DFT results

When intermetallic Ba2AuCu (Amm2) (on the lattice of Ca2AuCu) is calculated with LAK, the N(E) within ~0.2 eV of EF is 0.829 states/eV per atom and the mean Fermi speed is 3.990 10⁵ m/s.

When wurtzite-stannite MgCu2SiS4 (+1.5% biaxial strain in the (001) plane, other dimensions held) is calculated with r²SCAN+D4, the one-third of the trace of the high-frequency dielectric tensor is 5.963 and the n_avg (long-wavelength limit, mean over directions) is 2.442.

We ran r²SCAN+SOC on Au3In (Pmmn) (+1.5% biaxial strain in the (001) plane) and found that its volume is 18.4 Å³ per atom. In the lab, unstrained Au3In (Pmmn) shows a volume of 17.98 Å³/atom (diffraction).

When Ga2Al3Bi5 (I-4m2) is calculated with r2SCAN, the volumetric mass density is 6.523 g/cc, the average distance from each atom to its closest neighbor is 2.755 Å, the a-axis length is 4.511 Å, the length of lattice vector c is 31.65 Å and the average Bi-site bond length (4 nearest neighbors) is 2.756 Å.

When ordered Mg0.25Cd0.5Zn0.25Te (R3m) is calculated with MACE-MPA-0 (machine-learned potential) (remark: without LO-TO splitting), the highest-frequency Γ mode without LO–TO splitting is 245 cm^-1.

When the thallium nickel bromide Tl2NiBr5 (I4mm) is calculated with PBEsol+DMFT, the long-time d-shell moment in the paramagnet (maximum over sites) is 1.024 μB and the largest instantaneous d-shell moment m_inst is 1.397 μB.

When intermetallic Ti2Pb (Cmcm) is calculated with optB88-vdW, the volume is 19.2 Å³ per atom.

When Ag1 La1 Pb1 Se1 Te2 (Cmcm) is calculated with PBEsol, the incompressibility is 48 GPa.

When CsScTe2 (P63/mmc) is calculated with PBEsol, the C13 is 20.73 GPa, the C33 is 64.27 GPa, the C44 is 21.37 GPa, the Hill-averaged Poisson ratio is 0.258, the polycrystalline P-wave velocity is 3.296 km/s and the polycrystalline shear wave velocity is 1.883 km/s.

We ran LDA on intermetallic RhPt (Pm-3m) and found that its volume is 14.3 Å³ per atom.

We ran HISS+SOC on intermetallic SrMg2InSn (I4mm) (+5.4% shear strain between [110] and [001]) and found that its N(E) within ~0.2 eV of EF is 0.209 states/eV per atom, its strain energy per atom is 9.169 meV/atom and its shear stress is 1.931 GPa.

We ran HSE06 on intermetallic CrPd2Zn (Fmmm) and found that its enthalpy of formation is -0.50 eV per atom.